Calculated properties

barium indium antimonide (BaInSb) in Pnma
functional: r2SCAN+rVV10
E_f: -0.92 eV/atom

intermetallic YbPdIn in P-62m
functional: DFT (r2SCAN)
E_f: -0.83 eV/atom

cubic Laves phase LaRu2
functional: DFT (r2SCAN)
E_f: -0.10 eV/atom

Ba(C6H4O2N)(NO3) in P-1
functional: r2SCAN+rVV10
E_f: -0.68 eV/atom

Sr2CuTeO6 in I4/mmm
functional: hybrid DFT (HSE06)
E_f: -1.85 eV/atom

lithium zirconium germanide (LiZrGe) in P4/nmm
functional: DFT (r2SCAN)
E_f: -0.67 eV/atom

MnSiO3 in C2/c
functional: hybrid DFT (HSE06)
E_f: -2.56 eV/atom
lab value: MnSiO3 (P-1): formation enthalpy = -315.7 kcal/mol (298 K, crystalline)

MgZrO3 in R3c
functional: hybrid DFT (HSE06)
E_f: -3.24 eV/atom

intermetallic CrCoIr2 in Pmm2
functional: DFT (r2SCAN)
E_f: -0.07 eV/atom

intermetallic Ti3Zn2Al2 in Cmmm
functional: DFT-PBEsol
E_f: -0.33 eV/atom

rubidium tungsten oxide (Rb2WO4) in C2/m
functional: DFT (r2SCAN)
E_f: -2.36 eV/atom

MgHgSe2 in Pmn21
functional: r2SCAN+rVV10
E_f: -0.83 eV/atom

zinc-blende BeS in F-43m
functional: DFT (r2SCAN)
E_f: -1.22 eV/atom
lab value: formation enthalpy = -56 kcal/mol (zincblende, 298.15 K, solution calorimetry)

Ba3AlP3 in Cmce
functional: DFT (r2SCAN)
E_f: -1.24 eV/atom

intermetallic NdPtAl3 in I4mm
functional: r2SCAN+rVV10
E_f: -0.90 eV/atom

barium yttrium sulfide (Ba5Y3S8) in R-3m
functional: DFT (r2SCAN)
E_f: -2.31 eV/atom

SrMg2N2 in P-3m1
functional: r2SCAN+rVV10
E_f: -0.93 eV/atom

C16H10N2 in P2_1/c
functional: r2SCAN+D4
E_f: 0.24 eV/atom

stillwellite-type BaBPO5
functional: r2SCAN0
E_f: -2.98 eV/atom

hexagonal antiperovskite Ba3SbN
functional: DFT (r2SCAN)
E_f: -1.09 eV/atom

Ti2ZnN in P63/mmc
functional: DFT (r2SCAN)
E_f: -1.13 eV/atom

iron chromium oxide (FeCrO3) in R3c
functional: DFT (r2SCAN)
E_f: -2.06 eV/atom

ordered Mg0.5Cd0.5S in P-4m2
functional: r2SCAN+rVV10
E_f: -1.21 eV/atom

Ti6InSb in Amm2
functional: DFT (r2SCAN)
E_f: -0.32 eV/atom

intermetallic NiPtSn2 in P-3m1
functional: DFT (r2SCAN)
E_f: -0.43 eV/atom

Mg2Rh5GeB2 in P4/mbm
functional: DFT (r2SCAN)
E_f: -0.68 eV/atom

intermetallic TaIr2Zn in I4/mmm
functional: DFT (r2SCAN)
E_f: -0.64 eV/atom

CuFeO(PO4) in Pnma
functional: DFT (r2SCAN)
E_f: -1.79 eV/atom

lanthanum praseodymium manganese silicide (LaPrMn4Si4) in P4/mmm
functional: DFT (r2SCAN)
E_f: -0.62 eV/atom

yttrium copper selenide (Y2CuSe) in Cmcm
functional: r2SCAN+rVV10
E_f: -1.15 eV/atom

α-FeSO4
functional: r2SCAN+U
E_f: -1.64 eV/atom
lab value: formation enthalpy = -1.61 eV/atom (powder, 298.15 K, enthalpy of solution)

InGeSe in R-3m
functional: DFT (r2SCAN)
E_f: -0.45 eV/atom